Computed values

Calculations on KAsSe2 (Cc) with r2SCAN yield a volume of 32.4 Å³/atom. Measurements on KAsSe2 (P1) find a volume of 30.79 Å³/atom (diffraction).